1. Sr$_2$Hf$_2$SiCl$_5$ (#71), (010)-plane biaxial strain: -0.5%: MACE-MPA-0 (machine-learned potential) mean atomic volume 24.3 Å³ per atom
2. Pb$_3$Hg$_2$Se$_5$ (#12): vdW-DF-cx mean atomic volume 26.8 Å³ per atom
3. RuSi2 (P6/mmm): DFT (PBE) mean atomic volume 13.5 Å³ per atom
4. wurtzite ZnS (#186): PET-OMat-S+D3(BJ) (machine-learned potential) mean atomic volume 19.5 Å³ per atom; vs lab value: volume = 19.81 Å³/atom (diffraction)
5. Bi$_2$Se (#164): DFT (r2SCAN) mean atomic volume 31.7 Å³ per atom
6. IrCuAl (#156): DFT (PBEsol) mean atomic volume 13.4 Å³ per atom
7. Cu2ZnGeTe4 (I-4), +1.6% biaxial strain in the (001) plane: AM05 mean atomic volume 27.2 Å³ per atom
8. AuBNI (P3m1): rev-vdW-DF2 mean atomic volume 18.8 Å³ per atom
9. Sn7Si3 (R3m): SevenNet-l3i5 (machine-learned potential) mean atomic volume 31.2 Å³ per atom
10. SnZr$_2$WS$_8$ (#156): GFN1-xTB (tight binding) (remark: doubtful: it relaxed to a cell whose proportions differ from the given one's by over 8%) mean atomic volume 19.2 Å³ per atom
11. Cd2AsCl (P3m1): CHGNet 0.3.0 (machine-learned potential) mean atomic volume 31.3 Å³ per atom
12. B2 ScAl: PET-OMAD-S (machine-learned potential) mean atomic volume 18.7 Å³ per atom